{"compound": "Mg2Sn2P3As", "space_group": "C2", "method": "DFT (PBEsol)", "volume [Å^3/atom]": 25}
{"compound": "AuCu2Sn3", "space_group": "P6_3/mmc", "method": "SevenNet-0 (machine-learned potential)", "formation energy per atom [eV atom⁻¹]": -0.1}
{"compound": "Be2Zn5S5Se2", "space_group": "R3m", "method": "PET-OMat-S (machine-learned potential)", "volume [Å^3/atom]": 19}
{"compound": "MnB2", "space_group": "Pmmn", "method": "DFT (r2SCAN)", "electronic density of states near the Fermi level (within about 0.2 eV) [states/eV per atom]": 0.202, "degree of spin polarisation around EF [%]": -20.57, "largest local spin magnetic moment μ_spin [μB]": 1.030, "lab value": "MnB2 (P6/mmm): ordered moment 2.6 μB (powder, for Mn, neutron diffraction)"}
{"compound": "Rb2UBr6", "space_group": "Fm-3m", "method": "DFT (r2SCAN)", "volume [Å^3/atom]": 37}
{"compound": "InNiF3", "space_group": "Pm-3m", "method": "hybrid DFT (HSE06)", "density ρ [g cm⁻³]": 5.517, "average nearest-neighbor distance [Å]": 2.225, "a-axis lattice constant [Å]": 4.109, "average nearest-neighbor distance at the 12-coordinate In site [Å]": 2.905}
{"compound": "InGaB2As4", "space_group": "Cm", "method": "SCAN", "volume [Å^3/atom]": 19}
{"compound": "H6VO3F3", "space_group": "R3m", "system": "pressure: 1.5 GPa", "method": "r2SCANh", "largest local spin magnetic moment μ_spin [μB]": 1.868}
{"compound": "BaSrHfS4", "space_group": "P21/m", "method": "hybrid DFT (HSE06)", "average nearest-neighbor distance at the 4-coordinate Hf site [Å]": 2.362}
{"compound": "Cs2Cu2ZrTe4", "space_group": "P1", "method": "SG4", "remark": "doubtful: it includes the strain energy of another functional's geometry", "formation energy per atom [eV atom⁻¹]": -0.6}
{"compound": "GeCoSi", "space_group": "Pnma", "method": "DFT (r2SCAN)", "theoretical band gap [eV]": 0.0}
{"compound": "Sc2InTe", "space_group": "P6_3/mmc", "method": "DFT (r2SCAN)", "bulk modulus B [GPa]": 62}